Benchmark for Ag3O4 (P21/c)

Volume
- calculated, vdW-DF-C09: 12.71 Å³/atom
- calculated, CHGNet 0.3.0 (machine-learned potential): 13.92 Å³/atom
- calculated, DFT (PBEsol): 12.87 Å³/atom
- calculated, r2SCAN meta-GGA: 13.06 Å³/atom
- calculated, MACE-MPA-0 (machine-learned potential): 13.71 Å³/atom
- calculated, DFT (PBE): 13.92 Å³/atom
- measured: 12.84 Å³/atom (diffraction)